Computed values

Task: estimate the optB88-vdW result for BeZn3Se4 (space group #6).
Answer: calculated energy gap 1.72 eV

Q: What does PBEsol give for LaY4Ag (space group #123)?
A: The unit cell dimension a is 3.576 angstrom, the cell parameter along the c axis is 13.62 angstrom, the volumetric mass density is 5.742 g cm⁻³ and the mean nearest-neighbour distance is 3.331 angstrom.

Q: What does HSE06 give for NaAgYInI6 (space group #146)?
A: The calculated minimum direct energy gap is 3.364 eV.

Q: What does PBEsol+DMFT give for TiIrZnAl (space group #216) (-3% uniaxial strain along [111])?
A: The maximum long-time d-shell magnetic moment in the paramagnetic phase is 0.015 μ_B and the largest instantaneous d-shell moment m_inst is 1.617 μ_B.

Q: What does HSE06 give for Mg2AlBiO6 (space group R3)?
A: The calculated energy gap is 3.06 eV.

Q: What does PBEsol give for TiSi2C3 (space group P3m1) (remark: doubtful)?
A: The CBM effective mass is 0.83 mₑ.

Q: What does BLYP give for NbCu3 (space group #194)?
A: The calculated energy gap is 0.00 eV.

Q: What does PBEsol give for Cs2PbCl2At2 (space group #139) (+2% uniaxial strain along [110])?
A: The min. optical phonon freq. at Γ (imag. as negative) is 18.71 cm^-1, the average ε∞ is 4.103 and the n∞ (orientational average) is 2.026.

Task: estimate the Vashishta (force field) result for moissanite-6H (carborundum) (+2% biaxial strain in the (11-20) plane).
Answer: volume per atom 10.6 Å³ per atom
When unstrained SiC (6-layer polytype, P63mc) is measured, the volume is 10.36 Å³/atom (diffraction).

Q: What does r²SCAN give for HfGaAl (space group Pmma) (remark: doubtful: the k-mesh, or the interpolation on it, may be too coarse)?
A: The unit cell dimension a is 4.375 angstrom and the unit-cell edge length b is 3.137 angstrom.

Task: estimate the r²SCAN result for InGa3As2Sb2 (space group #38) (at 2 GPa).
Answer: volume per atom 26.4 Å³ per atom

Q: What does r²SCAN give for YAgO2 (space group #194) (at 8 GPa)?
A: The static εr is 9.3.